At the PBEsol level, Zn substituting for Ni in MnRh4NiGa2 (space group P4/mmm) (1 in 4) shows an energy of substitution of -1.19 eV.
At the HSE06+D3(BJ) level, NbS2F2 (space group P-1) shows a theoretical largest energy gap near the Fermi level of 2.648 eV and a theoretical ε(lowest unoccupied) − ε(highest occupied) of 2.648 eV.
According to r²SCAN, BiMgCa (100) (space group I4/mmm) (9.0 Å thick) has a work function φ of 3.66 eV.
At the r²SCAN0 level, Ge_As (site 1 of 2) in Al3PAs2 (space group P63mc) (1 out of 16) (remark: doubtful) shows a total magnetization of the cell of 0.000 μB and a largest on-site spin moment of 0.000 μB.
At the r²SCAN+D3(BJ) level, B2 cesium hydride (110) (10.5 Å thick) shows a theoretical direct gap E_g,dir of 3.293 eV. In the lab, CsH (Fm-3m) shows a band gap of 4.4 eV (at zero pressure).
At the PET-OMat-S (machine-learned potential) level, Pt2Pd4Ge3 (space group Amm2) shows a Hill shear modulus of 35.57 GPa, a modulus of elasticity (Hill average) of 99.34 GPa, a highest phonon frequency at q = 0 for the cell used in the calculation of 232.0 cm⁻¹, a Poisson's ratio ν_H in the Hill approximation of 0.396, a longitudinal wave velocity of the polycrystalline aggregate of 4.125 km/s and a polycrystalline shear wave velocity of 1.710 km/s.
According to r²SCAN, V3AlO6 (space group Cm) has a mean interatomic distance between aluminum and its 4 nearest neighbouring atoms of 1.897 angstrom and a mean interatomic distance between vanadium and its 4 nearest neighbouring atoms of 1.960 angstrom.
According to mBEEF, P substituting for C (next to 6 W) in Hf2W2C3Si (space group P63/mmc) (16.7% P) has an electronic DOS in a window of about ±0.4 eV centered on the Fermi energy of 0.364 states/eV per atom.
At the r²SCAN level, Sb_Cu in orthorhombic CuSrO2 (1 out of 8) shows an electronic DOS in a window of about ±0.4 eV centered on the Fermi energy of 0.224 states/eV per atom.
According to HSE06, neutral v_Zr in Zn2Ir4ZrHf (space group P4/mmm) (32-atom cell, chemical potentials of the pure elements) (remark: doubtful: it includes the strain energy of another functional's geometry) has an E_f of 6.03 eV.
According to PBEsol, NiRu (11-20) (space group P3m1) (3.9 Å thick) has a surface formation energy of 3.05 J m-2.
According to LDA, PtMnGe (space group P-6m2) has a total magnetic moment per atom of 1.14 Bohr magnetons per atom. When PtMnGe (P-62c) is measured, the saturation moment per atom is 1.1 μB (powder, 1.8 K, SQUID magnetometry).
At the HISS level, In_Ti (15-fold site) in hexagonal pentatitanium trisilicide (1 out of 20) shows an electronic DOS in a window of about ±0.4 eV centered on the Fermi energy of 0.382 states/eV per atom.
At the MS0 level, Pb_Ga in GaSBr (space group Pmn21) (1 out of 8) (remark: doubtful: it includes the strain energy of another functional's geometry) shows an energy of substitution of 1.83 eV.
According to r²SCAN+SOC, a neutral Hf vacancy in HfIrIn (space group P-62m) (27-atom cell) has an electronic DOS in a window of about ±0.4 eV centered on the Fermi energy of 0.500 states/eV per atom.
At the HSE03 level, Y2OS2 (001) (space group P21/c) (6.7 Å thick) (remark: doubtful: it includes the strain energy of another functional's geometry) shows a surface formation energy of 0.77 J m-2.